Simulation summary

When lithium niobite (LiNbO₂) is calculated with r2SCAN+D3(BJ)-ATM, the calculated energy band gap is 1.85 eV.
We ran PBEsol on ZnHgSTe (space group #24) (-0.75% strain applied along the [001] axis) (remark: without LO-TO splitting) and found that its highest phonon wavenumber at q = 0 (without LO–TO splitting) is 294 cm⁻¹.
When GaAlNP (space group R3m) (+1% biaxial strain in the (0001) plane, other dimensions held) is calculated with BLYP+D3(BJ), the elastic strain energy is 2.223 meV atom⁻¹ and the mean biaxial stress (tension positive) is 2.156 GPa.
We ran r2SCAN on Ta₂CaBa₂O₈ (space group #166) and found that its relative permittivity εr (electronic contribution, averaged over directions) is 3.452, its n_avg (long-wavelength limit, mean over directions) is 1.858 and its birefringence Δn (ne − no) is 0.057.
When RhBaSi₃ (space group #107) is calculated with HSE06, the calculated energy band gap is 0.00 eV.
We ran TASK on Bi₂CaS₄ (space group #12) and found that its electron effective mass is 0.40 m₀.
We ran PET-MAD-S 1.6 (machine-learned potential) on Fr2KScBr2Cl4 (space group I4/mmm) and found that its second-order elastic constant C44 is 1.50 GPa and its Hill-averaged Poisson ratio is 0.353.
When Au₂Y₂S₃O (space group #6) is calculated with PBEsol, the εs is 14.1.
We ran r2SCAN+SOC on WRuO₅ (space group #107) and found that its mean density of states in a window of roughly ±0.2 eV centred on EF is 0.362 states/eV per atom, its maximum site-projected spin moment is 0.988 μ_B and its magnitude of the largest atomic orbital magnetic moment is 0.050 μ_B.
When Hf3Ni (space group P4/mmm) is calculated with MACE-MPA-0 (machine-learned potential), the second-order elastic constant C44 is 53.71 GPa, the Hill-averaged Poisson ratio is 0.336, the longitudinal wave velocity of the polycrystalline aggregate is 3.619 km s⁻¹, the isotropic aggregate VS is 1.797 km s⁻¹ and the Debye characteristic temperature from elastic data is 224.7 K.
We ran PET-OMat-S (machine-learned potential) on Hf₂Y₂GeSi (space group #99) (remark: without LO-TO splitting) and found that its highest phonon wavenumber at q = 0 (without LO–TO splitting) is 255 cm⁻¹.
When Au₂RhHf (space group #123) is calculated with HISS, the mean density of states in a window of roughly ±0.2 eV centred on EF is 0.533 states/eV per atom, the average Fermi velocity is 4.104 10⁵ m/s, the Voigt–Reuss–Hill shear modulus is 53.04 GPa, the Young's modulus (Voigt–Reuss–Hill average) is 145.9 GPa, the second-order elastic constant C11 is 268.8 GPa and the second-order elastic constant C12 is 145.9 GPa.
We ran MS-B86bl on ZnCuCd₂O₄ (space group #111) and found that its average volume per atom is 14.0 Å3/atom.
When AgCuLaGe₂ (space group #119) is calculated with PET-OMat-S (machine-learned potential), the lowest zone-center optical phonon frequency (negative if imaginary) is 52.47 cm⁻¹.
We ran PBEsol on Ga₃B₄P₇ (space group #119) (-1% biaxial strain parallel to (100)) and found that its lowest zone-center optical phonon frequency (negative if imaginary) is 80.28 cm⁻¹.
When AlPS₂TeSe (space group #1) (superlattice with 1/1 periodicity) is calculated with PBEsol, the average volume per atom is 25.5 Å3/atom.
We ran r2SCAN+D3(BJ)+SOC on zirconium disulfide (space group #166) and found that its average volume per atom is 23.3 Å3/atom.
When AgSnSb2 (space group Cmmm) is calculated with PBEsol, the lowest zone-center optical phonon frequency (negative if imaginary) is 48.88 cm⁻¹.
When VSnS₃Se (space group #156) (in the SnTaS₃Se lattice) is calculated with r2SCAN+SOC, the magnetization M is 0.17 μB/atom.
We ran r2SCAN on C49 titanium disilicide (space group #63) and found that its average volume per atom is 14.2 Å3/atom. In experiments on TiSi2 (Fddd), the volume is 14.14 Å³/atom (diffraction).
When LiGeP (space group #156) is calculated with PBEsol, the εs is 23.5.
When MgBe₅S₄Te₂ (space group #156) is calculated with PBEsol, the hole effective mass (harmonic mean over directions) is 0.354 m₀.
We ran r2SCAN on MgBa₂O₂Cl₂ (space group #12) and found that its Mg-site bond length averaged over the 2 nearest neighbours is 1.893 Å.
When Mg₂Cd₂S₃Se (space group #25) (under 2 GPa pressure) is calculated with PBEsol, the lowest zone-center optical phonon frequency (negative if imaginary) is 40.91 cm⁻¹, the relative permittivity εr (electronic contribution, averaged over directions) is 5.292 and the n_avg (long-wavelength limit, mean over directions) is 2.300.
When CdMgSSe (space group #160) (-0.75% biaxial strain parallel to (0001)) is calculated with r2SCAN, the lowest zone-center optical phonon frequency (negative if imaginary) is 53.00 cm⁻¹, the direction-averaged lattice contribution to the thermal conductivity at 300 K is 9.631 W/m-K, the in-plane (⊥ c) lattice thermal conductivity at 300 K is 10.62 W/m-K, the lattice thermal conductivity parallel to c (300 K) is 7.646 W/m-K and the lattice thermal conductivity (κxx + κyy + κzz)/3 at 300 K with one isotope per element is 9.967 W/m-K.
When D03-ordered triiron aluminide (+2% biaxial strain parallel to (001)) is calculated with LDA (remark: doubtful), the elastic strain energy is 6.022 meV atom⁻¹ and the mean biaxial stress (tension positive) is 3.730 GPa.
We ran r2SCAN on RbGaBrCl2 (space group P1) and found that its relative permittivity εr (electronic contribution, averaged over directions) is 2.635 and its n_avg (long-wavelength limit, mean over directions) is 1.623.
When PdMoV₂ (space group #123) is calculated with r2SCAN, the ρλ figure of merit for basal-plane transport is 7.567 10⁻¹⁶ Ω m² and the product of resistivity and electron mean free path along the c direction is 7.842 10⁻¹⁶ Ω m².
When VTa₂N₃ (space group #8) is calculated with r2SCAN, the average volume per atom is 10.1 Å3/atom.
When Cu₃Y₂Si (space group #166) is calculated with HSE06, the formation energy from the elements is -0.33 eV per atom.
When Mg2ScAg (space group P4mm) is calculated with LDA, the mean density of states in a window of roughly ±0.2 eV centred on EF is 0.593 states/eV per atom and the average Fermi velocity is 4.451 10⁵ m/s.
When CaSrNCl (space group #166) is calculated with HSE06, the calculated direct band gap is 3.225 eV.